Calculated properties

crystal  symmetry  case  functional  remark  result  lab value
Ge1 N4 Pb2 Zr1  Cm  -  DFT (PBEsol)  -  a 9.649 Å; unit-cell parameter b 5.929 Å; lattice parameter c 5.408 Å; D_calc 8.119 g/cm^3; mean nearest-neighbour distance 2.005 Å; lattice angle β of the conventional cell 123.0 degrees  -
In  Fm-3m  -  PET-MAD-S 1.6 (machine-learned potential)  -  stiffness matrix element C11 35.11 GPa; stiffness matrix element C12 40.32 GPa; stiffness matrix element C44 2.97 GPa  -
Al2 Ir1  P4/mmm  (001)-plane biaxial strain: +2%  DFT (PBE)  -  volume 17.8 Å³/atom  -
NiAs-type MnSe  P63/mmc  -  DFT (PBE)  -  volume 19.2 Å³/atom  MnSe (P63mc): volume = 24.70 Å³/atom (diffraction)
Hf1 O2  Pca21  at 5 GPa  DFT (r2SCAN)  -  volume 10.8 Å³/atom  Hf1 O2 (P21/c) at ambient pressure: volume = 11.53 Å³/atom (diffraction)
C4 Mo1 Ta2 V1  C2/m  (001)-plane biaxial strain: -1%  MACE-MPA-0 (machine-learned potential)  -  strain-induced change in total energy 4.526 meV atom⁻¹; direction-averaged in-plane stress σip (positive for tension) -7.010 GPa  -
O8 Ta1 Ti3  Immm  -  DFT (r2SCAN)  doubtful  density of states N(E) averaged over approximately EF ± 0.4 eV 0.327 states/eV per atom; degree of spin polarisation around EF 64.61 %  -
ordered Sn0.5Ge0.5O  Cmc21  -  rev-vdW-DF2  -  a 4.700 Å; unit-cell parameter b 4.900 Å; lattice parameter c 11.48 Å; D_calc 5.613 g/cm^3; mean nearest-neighbour distance 1.985 Å  -
2H-WSe2  -  -  PBEsol0  -  theoretical energy gap 1.97 eV  band gap = 1.3 eV (2H, time-resolved ARPES)
wurtzite InAs  -  -  GFN1-xTB (tight binding)  -  Voigt–Reuss–Hill shear modulus 14.65 GPa; E_Hill 40.26 GPa; stiffness matrix element C11 73.63 GPa; stiffness matrix element C12 44.37 GPa; stiffness matrix element C13 37.96 GPa; stiffness matrix element C33 90.76 GPa  InAs (F-43m): Young's modulus = 74 GPa; InAs (zincblende, F-43m): shear modulus = 31.4 GPa (isotropic polycrystal average)
Ni5 Pt1  P-3m1  -  DFT (PBEsol)  -  volume 11.4 Å³/atom  -
Sc1 Si2 Sn2 Sr1  Amm2  (001)-plane biaxial strain: -1%  DFT (PBEsol)  doubtful  strain-induced change in total energy 1.769 meV atom⁻¹  -
In1 Ni2 O6 Sb1  R3  (0001)-plane biaxial strain: -1%  DFT (PBEsol)  -  max. atomic spin moment ms 1.371 Bohr magnetons; strain-induced change in total energy 2.087 meV atom⁻¹; direction-averaged in-plane stress σip (positive for tension) -2.869 GPa  unstrained In1 Ni2 O6 Sb1 (trigonal corundum-related Ni3TeO6 type, R3): ordered moment = 1.89 μB (for Ni, 1.7 K, neutron powder diffraction)
BaNbSb2  I4/mmm  -  DFT (PBEsol)  -  volume 28.9 Å³/atom  -
CsKF2  P4/mmm  on the lattice of CsRbF2  PBE+D3  without LO-TO splitting  highest Γ-point phonon frequency 182 cm⁻¹  -
Al1 B5 N6  Amm2  at 4.5 GPa  GFN1-xTB (tight binding)  -  volume 8.9 Å³/atom  -